First-principles data

[HSE06@PBE] GeSi₂N₄ (space group Pm), -3.6% biaxial strain in the (100) plane: computed smallest direct gap = 5.577 eV
[revPBE] InBP₂ (space group P3m1), +2% uniaxial strain along [0001]: density of states within about 0.2 eV of the Fermi level = 0.124 states/eV per atom, energy relative to the unstrained cell = 5.281 meV/atom, uniaxial stress, positive in tension = 3.907 GPa
[r²SCAN] Ga3AlS6 (space group R3): hole mass (harmonic mean over directions) = 0.599 m_e
[GGA-PBEsol] Zn₈CdMgSe₁₀ (space group P3m1), -1.5% biaxial strain in the (10-10) plane: mean electron mass = 0.10 electron masses
[vdW-DF-cx] CoTi (space group Pm3̄m): net moment = 0.30 μB per atom
[r²SCAN] NaCu2 (space group Fd-3m): volume = 15.3 Å³ per atom
[GLLB-SC] GaYInScN₄ (space group P2/m), -0.8% uniaxial strain along [100]: mean electron mass = 0.12 electron masses
[GGA-PBE] copper monotelluride (space group Fm3̄m): volume = 20.7 Å³ per atom [observed: CuTe (Pmmn): volume 21.37 Å³/atom (diffraction)]
[MACE-MPA-0 (machine-learned potential)] Ti₂LaKO₆ (space group Amm2), at 8 GPa: volume = 11.7 Å³ per atom
[WC] Fe₂SbBr (space group R3̄m): net moment = 1.23 μB per atom
[PET-OMAD-S (machine-learned potential)] VTaN (space group P3m1): elastic constant C44 = 71.84 GPa, Poisson's ratio (Hill average) = 0.330, longitudinal speed of sound in a polycrystal = 5.677 km/s, transverse speed of sound in a polycrystal = 2.857 km/s, elastic Debye temperature = 419.7 K
[MACE-MPA-0 (machine-learned potential)] PbZn₂Sb (space group Pm) (remark: doubtful; without LO-TO splitting): top optical phonon = 133 cm⁻¹
[PET-OMat-S (machine-learned potential)] PdP2 (space group C2/c): volume = 17.1 Å³ per atom
[HSE06@PBE] PbGe2SiO8 (space group C2): computed band gap = 3.22 eV
[DFT-LDA] ordered W₀.₅Mo₀.₅Si₂ (space group C2/m), -3% uniaxial strain along [001]: computed band gap = 0.00 eV
[GGA-PBEsol] CoRhFe₂ (space group Cmmm), +1.5% biaxial strain in the (100) plane: lattice constant a = 5.627 Å, lattice constant b = 11.84 Å, lattice constant c = 2.909 Å, density = 9.377 g/cm³, mean distance to the nearest neighbour = 2.477 Å, shortest distance from Rh to its first shell of neighbours = 2.538 Å